{"formula": "TiMoN2", "sg": "P6_3/mmc", "xc": "PBEsol", "remark": "without LO-TO splitting", "highest phonon wavenumber at q = 0 (without LO–TO splitting) [1/cm]": 625}
{"formula": "HfW3S4O4", "sg": "Cmmm", "xc": "PBE", "distance from S to its farthest first-shell neighbor [angstrom]": 2.473}
{"formula": "SrZn2P2", "sg": "P-3m1", "xc": "HSE06@PBE", "calculated direct band gap [eV]": 1.781, "experimental value": "smallest direct gap = 1.89 eV (powder, diffuse reflectance)"}
{"formula": "MgZn4O5", "sg": "Cm", "xc": "HSE06@PBE", "calculated bandgap energy [eV]": 2.90, "experimental value": "Zn0.8Mg0.2O (alloy, wurtzite, P63mc): optical gap = 3.75 eV (film, 300 K, nominal composition, Mg fraction 0.1725 by EDX, Tauc plot of absorption)"}
{"formula": "Fe2CoPt", "sg": "Pmmm", "xc": "EAM (force field)", "average volume per atom [A^3/atom]": 11.9}
{"formula": "Si3C2Ge", "sg": "P3m1", "xc": "PBE+SOC", "average DOS within approximately ±0.2 eV of the Fermi level [states/eV per atom]": 0.217}
{"formula": "lithium orthotitanate", "sg": "Cmcm", "case": "uniaxially strained by -1% along [001]", "xc": "PBE", "elastic strain energy [meV/atom]": 0.417, "stress along the uniaxial loading direction (positive for tension) [GPa]": -1.274}
{"formula": "CdSiMoO6", "sg": "P312", "case": "uniaxially strained by +1.2% along [1-100]", "xc": "PET-OMat-S+D3(BJ) (machine-learned potential)", "elastic strain energy [meV/atom]": 1.049, "stress along the uniaxial loading direction (positive for tension) [GPa]": 2.486}